{"formula": "BaSiP2", "sg": "No. 15", "xc": "r2SCAN", "V/N [A^3/atom]": 24.8}
{"formula": "SrLa2Se4", "sg": "I-42d", "xc": "r2SCAN+rVV10", "formation energy per atom [eV per atom]": -2.38}
{"formula": "Li2SnSe3 (100)", "sg": "No. 9", "xc": "r2SCAN", "remark": "may be polar", "specific surface energy [J/m²]": 0.39}
{"formula": "cubic Sc2O3", "sg": "Ia-3", "xc": "r2SCAN, harmonic", "maximum phonon energy ħω_max (r²SCAN) [1/cm]": 718, "lowest cell-doubling phonon frequency (r2SCAN, negative if imaginary) [1/cm]": 104, "ratio of the frequencies just above and just below the lowest phonon gap in r2SCAN (1 for a gapless spectrum)": 1.05, "volumetric lattice heat capacity CV/V at 298 K from r2SCAN harmonic phonons [MJ/(m³·K)]": 2.622}
{"formula": "SrAl2S4", "sg": "Cccm", "xc": "r2SCAN", "net magnetization [Bohr magnetons per atom]": 0.00}
{"formula": "LaCrSe3 (101)", "sg": "No. 62", "xc": "r2SCAN+rVV10", "ionisation energy [eV]": 5.31}
{"formula": "Ca5ZnO6", "sg": "No. 12", "xc": "HSE06", "calculated direct band gap [eV]": 5.15}
{"formula": "ordered In0.5Al0.5BO3", "sg": "No. 148", "xc": "r2SCAN", "net magnetization [Bohr magnetons per atom]": 0.00}
{"formula": "La2Ni3ZnSi4", "sg": "P-4m2", "xc": "r2SCAN", "elastic shear modulus [GPa]": 72, "modulus of elasticity in tension [GPa]": 182}
{"formula": "Ce6HoO12 (14-50)", "sg": "No. 148", "xc": "r2SCAN", "specific surface energy [J/m²]": 1.00}
{"formula": "Mg2ScSbO6 (01-12)", "sg": "No. 146", "xc": "r2SCAN", "remark": "may be polar", "specific surface energy [J/m²]": 1.84}
{"formula": "cubic Laves phase CaPt2", "xc": "the bands' velocities (r2SCAN, with PBEsol's spin-orbit correction)", "ħω_p (r2SCAN, incl. any SOC correction) [eV]": 4.27}
{"formula": "HgCdAsBr", "sg": "No. 51", "xc": "r2SCAN+rVV10", "ρ [g/cm^3]": 6.38, "cohesive energy of the solid [eV per atom]": 2.07}
{"formula": "HfSiS", "sg": "P4/nmm", "xc": "r2SCAN+rVV10", "net magnetization [Bohr magnetons per atom]": 0.00}
{"formula": "Zn4OTe3", "sg": "No. 215", "xc": "HSE06", "calculated Eg [eV]": 0.30}
{"formula": "Ru2SeS3", "sg": "R-3", "case": "temperature: 300", "xc": "r2SCAN+rVV10", "lattice thermal conductivity along the most conductive direction at 300 K (BTE, r2SCAN) [W/(m K)]": 19.22, "κL (avg., isotopically pure, 300 K, r2SCAN-BTE) [W/(m K)]": 19.74, "four-phonon scattering rate of heat-carrying phonons normalized to their total rate at 300 K (Boltzmann equation, r2SCAN functional) [%]": 2.1, "phonon MFP at 50% of cumulative κL at 300 K from the Boltzmann transport equation with r2SCAN [nm]": 82.7, "κL along a at 300 K (BTE, r2SCAN) [W/(m K)]": 19.22, "κ_lat,b (300 K, BTE, r2SCAN) [W/(m K)]": 19.22}
{"formula": "Fe5Sn", "sg": "Cmmm", "case": "(111) surface", "xc": "r2SCAN+rVV10", "work function [eV]": 4.07}
{"formula": "Hf3MoZn2", "sg": "Cmmm", "xc": "r2SCAN", "net magnetization [Bohr magnetons per atom]": 0.00}
{"formula": "Zr2TcIn", "sg": "No. 225", "case": "spin-orbit: if heavy", "xc": "r2SCAN", "ρph(300 K) along the most conductive axis [uOhm cm]": 71.90, "resistivity anisotropy ρ_max/ρ_min": 1.00, "Ziman resistivity ρe-ph at T = 77 K (r²SCAN plus SOC correction, if any) [uOhm cm]": 12.94, "phonon-limited TCR at 300 K (r2SCAN, including any SOC correction) [% per K]": 0.353, "τ_Drude (300 K, r2SCAN, SOC-corrected where applicable) [fs]": 8.6, "ħω_p (r2SCAN, incl. any SOC correction) [eV]": 2.82}
{"formula": "Zr2TiO6", "sg": "No. 136", "xc": "r2SCAN", "ρ [g/cm^3]": 5.02, "ΔE vs. competing phases [meV atom⁻¹]": 66, "cohesive energy of the solid [eV per atom]": 7.20}
{"formula": "Zr3AlO", "sg": "No. 221", "xc": "r2SCAN+rVV10", "formation energy per atom [eV per atom]": -1.30}
{"formula": "Ag3O", "sg": "No. 162", "xc": "r2SCAN", "V/N [A^3/atom]": 15.2, "measured": "volume = 15.16 Å³/atom (diffraction)"}
{"formula": "y-Y2Si2O7", "xc": "r2SCAN", "κL along a at 300 K (BTE, r2SCAN) [W/(m K)]": 7.11, "κ_lat,b (300 K, BTE, r2SCAN) [W/(m K)]": 8.05, "c-axis κ_lat at 300 K from first-principles Boltzmann transport (r²SCAN) [W/(m K)]": 7.22, "phonon MFP at 50% of cumulative κL at 300 K from the Boltzmann transport equation with r2SCAN [nm]": 53.9, "κL (avg., isotopically pure, 300 K, r2SCAN-BTE) [W/(m K)]": 7.45, "four-phonon scattering rate of heat-carrying phonons normalized to their total rate at 300 K (Boltzmann equation, r2SCAN functional) [%]": 3.5, "measured": "Y2Si2O7 (C2/m): thermal conductivity = 5.4 W/(m K) (295 K)"}
{"formula": "Ti3GeO8", "sg": "No. 38", "xc": "DD-r2SCANH with spin-orbit coupling", "calculated Eg [eV]": 3.53}